Simulation summary

## ordered Sc<sub>0.4</sub>In<sub>0.4</sub>Ga<sub>0.2</sub>N (space group #160), neutral N self-interstitial, 30-atom simulation cell
DFT-PBEsol results
greatest distance moved by any host atom: 0.607 Å

## A15 Mo3Pt (space group Pm-3n)
PET-OMat-S (machine-learned potential) results
V/N: 16 A^3/atom
expt.: volume 15.50 Å³/atom (diffraction)

## NbMoSi3C5 (space group Cm)
PET-MAD-S 1.6 (machine-learned potential) results
enthalpy of formation: 0.1 eV per atom

## Zr3TaTe8 (space group P2/m), sheet, 1 layer
PW91 results
calculated band gap E<sub>g</sub>: 0.0 eV

## Ti2Mo2CN (space group I-4m2)
r2SCAN+rVV10 results
calculated band gap E<sub>g</sub>: 0.0 eV

## PdNi3Ge2Si2 (space group Pm), neutral Si vacancy (6-fold site), 32-atom cell, from the pure elements
DFT-PBEsol results
ΔE<sub>f</sub>: 2.1 eV

## GeCrTe<sub>3</sub> (space group #148)
DFT (LDA) results
CBM effective mass: 0.33 m_e

## antiperovskite lithium oxide chloride, neutral Cl vacancy, relative to the pure elements, supercell of 40 atoms
DFT (LDA) results
ΔE<sub>f</sub>: 4.9 eV

## AlYO<sub>3</sub> (space group #156), (11-20) slab, 6.6 Å thin film
DFT-PBEsol results
IP: 5.2 eV

## Co<sub>2</sub>Al<sub>5</sub> (space group #194), neutral Co vacancy (12-fold site), Al-rich limit, 28-atom supercell
AM05 results
remark: doubtful: it includes the strain energy of another functional's geometry
ΔE<sub>f</sub>: 0.8 eV

## ordered Ge<sub>0.5</sub>Sn<sub>0.5</sub>C (space group #160), (11-20) slab, 6.8 Å thin film
DFT-PBEsol results
D(E) averaged from about 0.2 eV below to about 0.2 eV above E<sub>F</sub>: 0.179 states/eV per atom

## CdHg2Te3, (010) film, about 14 Å thick ({110} on the underlying cubic axes)
DFT (r2SCAN) results
calculated minimum direct band gap: 0.904 eV